Calculated properties

Task: estimate the PET-OMAD-S (machine-learned potential) result for L10 NiZn ((001) in-plane biaxial strain of -2.4%) (remark: without LO-TO splitting).
Answer: top optical phonon 268 cm⁻¹

Q: What does r2SCAN give for ordered Mg0.5Zn0.5Fe5O8 (Cm)?
A: The largest spin moment on one atom is 4.080 μB.

Task: estimate the PBEsol result for a two-dimensional (2D) nanosheet of MgFeClBr3 (uniaxial strain ε_yy = +1%, y in-plane and ⊥ shortest lattice vector).
Answer: lattice constant a 3.663 Å, lattice constant b 6.495 Å, mean distance to the nearest neighbour 2.541 Å, height between the outermost atoms 3.002 Å, shortest distance from Fe to its first shell of neighbours 2.494 Å and longest distance from Fe to its first shell of neighbours 2.592 Å

Task: estimate the PBE+U result for Pt2V2O7 (Fd-3m).
Answer: lattice constant a 9.782 Å

Task: estimate the PBEsol result for a sheet of Tl4O3.
Answer: lattice constant a 3.472 Å, lattice constant b 7.562 Å, mean distance to the nearest neighbour 2.353 Å, height between the outermost atoms 7.473 Å, shortest distance from O to its first shell of neighbours 2.234 Å and longest distance from O to its first shell of neighbours 2.808 Å

Task: estimate the PBEsol result for Mg3FeF8 (Cmmm).
Answer: lattice constant a 6.581 Å, lattice constant b 6.598 Å, lattice constant c 6.240 Å, density 3.441 g/cm³, mean distance to the nearest neighbour 1.993 Å and shortest distance from F to its first shell of neighbours 1.979 Å

Q: What does PET-OMat-S (machine-learned potential) give for chalcopyrite CuAlSe2?
A: The energy of formation is -0.63 eV per atom.

Task: estimate the PBE0@PBE result for AgLiTaNbO6 (R3) (ε_[0001] = -2%, uniaxial).
Answer: theoretical smallest direct gap 5.027 eV

Task: estimate the PBEsol result for HfTi2SiO8 (Pmmm).
Answer: energy of formation -2.96 eV per atom

Q: What does LDA give for VWSi2 (Pmmm)?
A: The bulk modulus is 218 GPa.

Q: What does PBEsol+D3 give for Li6MgF8 (Fm-3m) (ε_biax = +2% in the (110) plane, all other strains zero) (remark: doubtful)?
A: The hole mass (harmonic mean over directions) is 3.323 m_e.

Q: What does PBE give for GeSiO4 (Fmmm)?
A: The lattice constant a is 5.467 Å, the lattice constant b is 13.00 Å, the lattice constant c is 13.60 Å, the density is 2.264 g/cm³, the mean distance to the nearest neighbour is 1.667 Å and the shortest distance from O to its first shell of neighbours is 1.634 Å.

Q: What does PBE+D4 give for C (Fd-3m) ((001) in-plane biaxial strain of -0.5%)?
A: The volume is 5.6 Å³ per atom.
In the lab, unstrained C (Fd-3m) shows a volume of 5.67 Å³/atom (303 K, diffraction).

Q: What does PET-OMat-S (machine-learned potential) give for W2SiN (P4/mmm) (remark: without LO-TO splitting)?
A: The top optical phonon is 500 cm⁻¹.

Q: What does r2SCAN give for Sn4Ge2Se3Te3 (P2/m) (P = 4 GPa)?
A: The lattice constant a is 7.257 Å, the lattice constant b is 4.194 Å, the lattice constant c is 10.32 Å, the density is 6.555 g/cm³ and the mean distance to the nearest neighbour is 2.943 Å.

Q: What does r²SCAN+D4 give for NaSb (P63/mmc) (started as wurtzite) (remark: doubtful: it includes the strain energy of another functional's geometry)?
A: The energy of formation is 0.30 eV per atom.
In experiments on NaSb (P21/c), the formation enthalpy is -0.33 eV/atom (298 K, thermochemical tables).

Task: estimate the LDA result for PbRuO3 (Imma).
Answer: density of states within about 0.4 eV of the Fermi level 0.750 states/eV per atom, spin polarisation near the Fermi level -11.47 % and largest spin moment on one atom 0.603 μB

Task: estimate the PBE+D3(BJ) result for ordered W0.5Mo0.5SSe (P-6m2).
Answer: lattice constant a 3.213 Å, lattice constant c 12.40 Å, density 7.520 g/cm³, mean distance to the nearest neighbour 2.469 Å, shortest distance from S to its first shell of neighbours 2.414 Å and longest distance from S to its first shell of neighbours 2.414 Å

Q: What does PBEsol give for KLaHfSnO6 (P4mm) ((001) in-plane biaxial strain of +1.2%)?
A: The volume is 13.7 Å³ per atom.

Q: What does PBE give for Fe3Ni3Si2 (Pmmm) ((100) in-plane biaxial strain of -2%)?
A: The volume is 11.0 Å³ per atom.

Task: estimate the PET-MAD-S 1.6 (machine-learned potential) result for ordered Al0.5In0.5GaO3 (P-3m1) ((0001) in-plane biaxial strain of +0.5%).
Answer: volume 10.7 Å³ per atom

Q: What does WC give for MnCoPdNi (Pmm2) (ε_biax = -3% in the (001) plane, all other strains zero)?
A: The net moment is 1.52 μB per atom.

Q: What does PBE+D3(BJ) give for 1T-NbTe2 (P-3m1) (ε_biax = +3% in the (0001) plane, all other strains zero)?
A: The mean distance to the nearest neighbour is 2.813 Å, the shortest distance from Nb to its first shell of neighbours is 2.813 Å and the longest distance from Nb to its first shell of neighbours is 2.813 Å.

Task: estimate the PBE result for AgSn2 (P6/mmm) (P = 4 GPa).
Answer: volume 23.3 Å³ per atom

Task: estimate the PW91 result for ordered In0.5Ga0.5As0.5Sb0.5 (R3m).
Answer: energy of formation -0.23 eV per atom

Q: What does WC give for B19 WIr (remark: doubtful: the k-mesh, or the interpolation on it, may be too coarse)?
A: The density of states within about 0.2 eV of the Fermi level is 0.611 states/eV per atom and the mean Fermi velocity is 5.521 10⁵ m/s.

Q: What does PET-MAD-S 1.6+D3(BJ) (machine-learned potential) give for ScBiAl2O6 (R3) (+1.6% uniaxial strain along [1-100])?
A: The energy relative to the unstrained cell is 2.381 meV/atom and the uniaxial stress, positive in tension is 4.581 GPa.

Task: estimate the LDA result for AsPS3 (C2/m) (on the lattice of AsPSe3).
Answer: theoretical band gap 0.19 eV

Task: estimate the PBEsol result for AgLaO2 (R-3m).
Answer: volume 18.9 Å³ per atom

Task: estimate the r2SCAN result for GaInBN3 (P3m1).
Answer: volume 10.9 Å³ per atom

Q: What does PBE+U give for Bi3VTaO9 (P21)?
A: The energy of formation is -2.30 eV per atom.

Q: What does PBEsol give for IrCo2Ni (P4/mmm) (P = 12 GPa)?
A: The net moment is 0.99 μB per atom.